First-principles data

Crystal  Space group  Functional  Remark  Compression modulus [GPa]  experiment
Ag2KCs3P2  Pm, No. 6  DFT (PBEsol)  -  21  -
In2ZnS2Se2  P1, No. 1  PET-OMat-S+D3(BJ) (machine-learned potential)  -  37  -
Sn3TeSeI2  Cm, No. 8  PET-OMAD-S (machine-learned potential)  -  17  -
AsNO  I212121, No. 24  PET-OMAD-S (machine-learned potential)  -  39  -
Pd4Zr3As4  I-42m, No. 121  PET-OMAD-S (machine-learned potential)  -  110  -
TaCeSbO  P4/nmm, No. 129  SevenNet-l3i5 (machine-learned potential)  -  91  -
InY2La  P4/mmm, No. 123  HSE12s  -  38  -
BaVNiSb2  I-4m2  DFT (PBEsol)  -  57  -
CoMnHfGe  F-43m, No. 216  DFT (PBEsol)  -  208  -
Al3PAsSb  Cm, No. 8  DFT (PBEsol)  -  69  -
Hf2CdC  R-3m  PET-OMat-S (machine-learned potential)  -  117  -
ordered Si0.5Ge0.5  P-6m2, No. 187  DFT (PBEsol)  -  81  -
Al3CoTa2  R-3m, No. 166  HSE06 hybrid DFT  -  189  -
Ti2TaHfN4  Pmm2, No. 25  PET-MAD-S 1.6 (machine-learned potential)  -  238  -
In2ScAlN4  Cmmm, No. 65  MACE-MPA-0 (machine-learned potential)  -  190  -
ZrCaO3  R3c, No. 161  PET-OMAD-S (machine-learned potential)  -  146  ZrCaO3 (Pnma): bulk modulus = 154 GPa (high-pressure diffraction)
YPtAs  P-6m2  MACE-MPA-0 (machine-learned potential)  -  117  -
V6Mo3ZnRu2  Immm  DFT (PBEsol)  -  239  -
RbTaSI4  C2  PET-OMat-S+D3(BJ) (machine-learned potential)  -  13  -
Ni2Mn  C2/m, No. 12  SevenNet-0 (machine-learned potential)  not the ground state  151  -
Tl2SBr3Cl3  Fmm2, No. 42  LC-ωPBE  -  14  -
In3P2As  C222, No. 21  DFT (PBEsol)  -  63  -
MgGePAs  R3m, No. 160  PET-OMat-S (machine-learned potential)  -  48  -
HfIrAg2  P4/mmm  DFT (PBEsol)  -  170  -